We ran r²SCAN on Ag3PdZn (space group Cm, No. 8) and found that its enthalpy of formation is -0.10 eV/atom.
We ran HSE06 on CoFe8PdPt6 (space group P-1, No. 2) (at a pressure of 20 GPa) and found that its density of states within about 0.4 eV of the Fermi energy is 0.217 states/eV per atom, its spin polarization near EF is -26.17 % and its maximum atom-resolved spin moment is 3.509 μ_B.
We ran HSE06 on La5Sb6Sc (space group C2/m, No. 12) (remark: doubtful: it includes the strain energy of another functional's geometry) and found that its enthalpy of formation is -1.42 eV/atom.
We ran LDA on CoCuIrZn (space group F-43m, No. 216) and found that its density of states within about 0.2 eV of the Fermi energy is 0.708 states/eV per atom, its average electron speed at the Fermi level is 3.156 10⁵ m/s, its spin polarization near EF is -54.67 % and its maximum atom-resolved spin moment is 1.589 μ_B.
When Cd2MgTe7Zn4 (space group R3m, No. 160) is calculated with HSE06, the computed Eg is 1.78 eV.
We ran HSE06 on As4B2GaIn (space group P1, No. 1) (biaxially strained by +1.5% in the (001) plane) and found that its computed lowest direct bandgap is 0.770 eV.
We ran PBEsol on AuInSb4Sn4 (space group P2, No. 3) (uniaxially strained by -0.5% along [001]) (remark: doubtful) and found that its density of states within about 0.2 eV of the Fermi energy is 0.492 states/eV per atom.
Experiment gives unstrained La2NiO4 (I4/mmm) a volume of 13.61 Å³/atom (diffraction). When K2NiF4-type La2NiO4 (uniaxially strained by +1.5% along [001]) is calculated with r²SCAN (remark: not the ground state), the cell volume per atom is 13.5 A^3/atom.